First-principles data

crystal; symmetry; system; experiment; theory; remark; result
NaCl-type gallium phosphide; -; at 1.5 GPa; -; vdW-DF-cx; -; "electronic DOS in a window of about ±0.2 eV centered on the Fermi energy 0.516 states/eV per atom; ⟨vF⟩ 8.517 10⁵ m/s"
CuZr; P4/nmm; with the lattice vectors of ZrAg; -; PW91; -; "electronic DOS in a window of about ±0.2 eV centered on the Fermi energy 0.664 states/eV per atom; ⟨vF⟩ 4.178 10⁵ m/s"
NbTi3Si2Ge2; Pmmm; +2.25% uniaxial strain along [010]; -; DFT-PBEsol; doubtful: the k-mesh, or the interpolation on it, may be too coarse; electronic DOS in a window of about ±0.2 eV centered on the Fermi energy 0.621 states/eV per atom
IrTe2; P-3m1; -; -; LDA (VWN); -; electronic DOS in a window of about ±0.2 eV centered on the Fermi energy 0.577 states/eV per atom
VWSe4; P-6m2; -; -; PBE+D3(BJ); -; "electronic DOS in a window of about ±0.2 eV centered on the Fermi energy 0.247 states/eV per atom; near-EF spin polarization -30.29 %; maximum site-projected spin moment 0.812 μB"
Al4CuNiIr2; Cmmm; +2.4% axial strain along [010] at fixed cross-section; -; DFT (LDA); -; "electronic DOS in a window of about ±0.2 eV centered on the Fermi energy 0.316 states/eV per atom; total energy per atom referenced to zero strain 5.834 meV atom⁻¹; uniaxial normal stress (compression negative) 5.435 GPa"
InAl2Ni; P2/m; +1.2% isotropic strain within the (001) plane; -; DFT-PBE; doubtful; "electronic DOS in a window of about ±0.2 eV centered on the Fermi energy 0.297 states/eV per atom; total energy per atom referenced to zero strain 1.887 meV atom⁻¹"
NbVBa2O6; P4/mmm; -0.75% strain applied along the [001] axis; -; MS2; -; "electronic DOS in a window of about ±0.2 eV centered on the Fermi energy 0.235 states/eV per atom; near-EF spin polarization 83.72 %"
TaZrN2; P4/mmm; -; -; DFT-PBE; -; "electronic DOS in a window of about ±0.2 eV centered on the Fermi energy 0.413 states/eV per atom; ⟨vF⟩ 8.919 10⁵ m/s"
CsCl-type AuLu; -; -; -; LAK; -; "electronic DOS in a window of about ±0.2 eV centered on the Fermi energy 0.462 states/eV per atom; ⟨vF⟩ 7.967 10⁵ m/s"
NbHfCN; P4/mmm; +0.5% isotropic strain within the (001) plane; -; DFT-PBE; -; "electronic DOS in a window of about ±0.2 eV centered on the Fermi energy 0.367 states/eV per atom; ⟨vF⟩ 7.691 10⁵ m/s; total energy per atom referenced to zero strain 1.072 meV atom⁻¹; ⟨σ∥⟩ (tension positive) 3.326 GPa"
LaB6 (lanthanum hexaboride); Pm-3m; -; -; DFT (LDA); -; electronic DOS in a window of about ±0.2 eV centered on the Fermi energy 0.132 states/eV per atom
γ-titanium monohydride; P4_2/mmc; at 10 GPa; -; RPBE; -; "electronic DOS in a window of about ±0.2 eV centered on the Fermi energy 0.525 states/eV per atom; ⟨vF⟩ 2.738 10⁵ m/s"
W3GeSi5; Cm; -; -; DFT-PBE; doubtful; electronic DOS in a window of about ±0.2 eV centered on the Fermi energy 0.095 states/eV per atom
PbHgO3; R32; +2% isotropic strain within the (0001) plane; -; AM05; doubtful; electronic DOS in a window of about ±0.2 eV centered on the Fermi energy 0.129 states/eV per atom
Cd4SSe3; Pmmm; -; -; vdW-DF-C09; doubtful; electronic DOS in a window of about ±0.2 eV centered on the Fermi energy 0.137 states/eV per atom
CuCo2; P-3m1; -; -; DFT-PBE; -; "electronic DOS in a window of about ±0.2 eV centered on the Fermi energy 0.718 states/eV per atom; ⟨vF⟩ 3.817 10⁵ m/s; near-EF spin polarization -53.61 %; maximum site-projected spin moment 1.602 μB"
Zn4ZrSrSi4; P4mm; -; -; DFT-PBEsol; doubtful; electronic DOS in a window of about ±0.2 eV centered on the Fermi energy 0.302 states/eV per atom
TiMo2N3; P-3m1; at 1.5 GPa; -; WC; -; electronic DOS in a window of about ±0.2 eV centered on the Fermi energy 0.492 states/eV per atom
IrPtSi; F-43m; -; -; DFT-PBEsol; -; "electronic DOS in a window of about ±0.2 eV centered on the Fermi energy 0.295 states/eV per atom; ⟨vF⟩ 10.44 10⁵ m/s; Voigt–Reuss–Hill shear modulus 97.97 GPa; E_VRH 261.1 GPa; νH 0.333; longitudinal acoustic velocity (polycrystalline average) 5.013 km/s"
TiSi (titanium monosilicide); Cmmm; +0.75% isotropic strain within the (001) plane; -; DFT-r2SCAN; -; "electronic DOS in a window of about ±0.2 eV centered on the Fermi energy 0.519 states/eV per atom; total energy per atom referenced to zero strain 1.139 meV atom⁻¹; ⟨σ∥⟩ (tension positive) 1.657 GPa"
Cu3CTe; Pmmm; -; -; DFT-PBE; -; electronic DOS in a window of about ±0.2 eV centered on the Fermi energy 0.694 states/eV per atom
InAg2Ni; P3m1; -; -; DFT-PBE; -; "electronic DOS in a window of about ±0.2 eV centered on the Fermi energy 0.524 states/eV per atom; ⟨vF⟩ 5.540 10⁵ m/s"
MoWGeSi3; Amm2; -0.75% strain applied along the [010] axis; -; DFT-r2SCAN; doubtful; electronic DOS in a window of about ±0.2 eV centered on the Fermi energy 0.084 states/eV per atom
PtSi (platinum silicide); Pm-3m; -; -; DFT-PBE; -; "electronic DOS in a window of about ±0.2 eV centered on the Fermi energy 0.354 states/eV per atom; ⟨vF⟩ 9.174 10⁵ m/s; ΔE (vs. Pnma phase) 455.4 meV atom⁻¹"
Mo2N (dimolybdenum nitride); R-3m; with the lattice vectors of Ti2N; -; SCAN; -; "electronic DOS in a window of about ±0.2 eV centered on the Fermi energy 0.590 states/eV per atom; ⟨vF⟩ 4.907 10⁵ m/s"
FeCrB8; P2/m; -1.2% isotropic strain within the (001) plane; -; LAK; doubtful: the average over energy may be far from the value at the Fermi level itself, and can even change the other way; electronic DOS in a window of about ±0.2 eV centered on the Fermi energy 0.097 states/eV per atom
Sn2Re5ScC2; I4/mmm; -; -; DFT-PBEsol; -; electronic DOS in a window of about ±0.2 eV centered on the Fermi energy 0.874 states/eV per atom
ReTiS4; P-6m2; at 4 GPa; -; revPBE; -; electronic DOS in a window of about ±0.2 eV centered on the Fermi energy 0.745 states/eV per atom
SnPb2Ge; P-4m2; -; -; DFT-PBEsol; -; "electronic DOS in a window of about ±0.2 eV centered on the Fermi energy 0.203 states/eV per atom; ⟨vF⟩ 6.899 10⁵ m/s"
RuCr3CN3; P3m1; -; -; DFT-PBEsol; -; electronic DOS in a window of about ±0.2 eV centered on the Fermi energy 0.690 states/eV per atom
Au (gold); Fm-3m; -; plasma energy = 8.45 eV (Drude fit to optical data); DFT-PBE; -; "electronic DOS in a window of about ±0.2 eV centered on the Fermi energy 0.292 states/eV per atom; ⟨vF⟩ 13.23 10⁵ m/s; orientationally averaged unscreened plasma frequency 8.752 eV; orientation-averaged ρλ product 8.642 10⁻¹⁶ Ω m²"